First-principles data

Cs3TaO8 in I-42m (+3% biaxial strain in the (110) plane) was studied in LDA, where its electron effective mass equals 1.10 m_e.
Within r²SCAN, 4H-carborundum (+3% uniaxial deformation along [0001]) is found to have a volume of 10.6 Å³/atom. As measured, unstrained SiC (R3m) has a volume of 10.35 Å³/atom (diffraction).
TiW3 in C2/m was studied in PBEsol, where its density of states within about 0.2 eV of the Fermi level equals 0.681 states/eV per atom.
K5AgS3 in P-62m (-1.5% biaxial strain in the (0001) plane) was studied in MACE-MPA-0 (machine-learned potential), where its volume equals 32.2 Å³/atom.
orthorhombic Tl2InI3 in Cmmm (at p = 1.5 GPa) was studied in PBEsol, where its electron effective mass equals 0.25 m_e.
trigonal Hf2TiCN2 in P3m1 was studied in PBE, where its density of states within about 0.2 eV of the Fermi level equals 0.305 states/eV per atom, its Drude plasma energy (mean over directions) equals 5.900 eV, its Drude plasma energy (in the basal plane) equals 6.291 eV, its Drude plasma energy (along c) equals 5.029 eV, its resistivity times mean free path, ρλ (mean over directions) equals 9.988 10⁻¹⁶ Ω m² and its resistivity times mean free path, ρλ (in the basal plane) equals 8.888 10⁻¹⁶ Ω m².
BaPb3 in R-3m (+2% uniaxial strain along [0001]) was studied in LDA, where its volume equals 31.6 Å³/atom.
tetragonal TiMoRu2 in P4/mmm was studied in MACE-MPA-0 (machine-learned potential) (remark: without LO-TO splitting), where its highest zone-center phonon equals 267 cm-1.
Within PBEsol, orthorhombic MgHfY2 in Pmm2 (at p = 8 GPa) is found to have a lattice constant a of 3.100 Å, a lattice constant b of 5.118 Å, a lattice constant c of 5.778 Å, a density of 6.894 g/cm³, a mean distance to the nearest neighbour of 3.100 Å and a mean distance from the Y site to its 12 nearest neighbours of 3.192 Å.
Within SCAN, monoclinic Ta6WC7 in C2/m (remark: doubtful: it includes the strain energy of another functional's geometry) is found to have a formation energy of -0.49 eV/atom.
Within r2SCAN+rVV10, 4H-germanium carbide (initially P63mc) is found to have an energy relative to the R3m structure of 0.28 meV/atom.
Zn2InGaO5 in P63/mmc was studied in GLLB-SC, where its hole mass (harmonic mean over directions) equals 2.167 m_e.
Within PET-OMat-S (machine-learned potential), triclinic TiVP4O14 in P1 is found to have a volume of 13.4 Å³/atom.
triclinic CdSnSiGeO7 in P1 (-2.4% uniaxial deformation along [010]) was studied in PBEsol, where its energy relative to the unstrained cell equals 2.829 meV/atom and its uniaxial stress, positive in tension equals -2.829 GPa.
Within PBEsol, a two-dimensional crystal of WNbS2Te2 is found to have a lattice constant a of 3.410 Å, a lattice constant b of 5.920 Å, a mean distance to the nearest neighbour of 2.515 Å and a height between the outermost atoms of 3.378 Å.
Na2IrO3 in C2/m was studied in r²SCAN (remark: doubtful: it includes the strain energy of another functional's geometry), where its formation energy equals -1.40 eV/atom.